DFT results

Crystal  Symmetry  System  Method  Calculated direct gap Eg,dir [eV]  expt.
layered hexagonal AlN  P6₃/mmc  +1.5% biaxial strain in the (10-10) plane, other dimensions held  rev-vdW-DF2  3.330  AlN (F-43m): smallest direct gap = 5.93 eV (film, spectroscopic ellipsometry)
HfZrSe₄  P-4m2  at 3 GPa  HSE06@PBE  1.157  -
BiI₃  -  freestanding sheet  hybrid DFT (HSE06)  3.462  -
HfSiC₂  P3m1  -  HSE06@PBE  2.104  -
HfTiO₄  Cm  +2% uniaxial strain along [010]  hybrid DFT (HSE06)  4.749  -
cubic K3Bi  Fm-3m  -1% uniaxial strain along [110]  PBE0  1.389  -
KYSn₂O₆  Amm2  at 2.5 GPa  HSE06@PBE  4.199  -
Ba₃WS₆  Fm-3m  at 3 GPa  B3LYP  1.167  -